With DFT (r2SCAN), we obtain for ScInS2 (space group P-3m1) a formation energy per atom of -1.5 eV per atom.
Calculations on Ir4SiGe (space group Pmn21) (+3.6% shear strain between [100] and [001]) with hybrid DFT (HSE06) yield a computed energy band gap of 0.0 eV.
With DFT (LDA), we obtain for AlB2-type ZrB2 (space group P6/mmm) a N(E) within ~0.2 eV of E_F of 0.106 states/eV per atom.
When LaFeO3 (Pnma) is measured, the ordered moment is 3.77 μB (powder, for Fe, time-of-flight neutron diffraction). With PBEsol+SOC, we obtain for LaFeO3 (space group R-3c) (moments aligned in the same direction) a N(E) within ~0.4 eV of E_F of 0.553 states/eV per atom, a largest local spin magnetic moment μ_spin of 2.587 μ_B and a maximum absolute local orbital moment of 0.057 μ_B.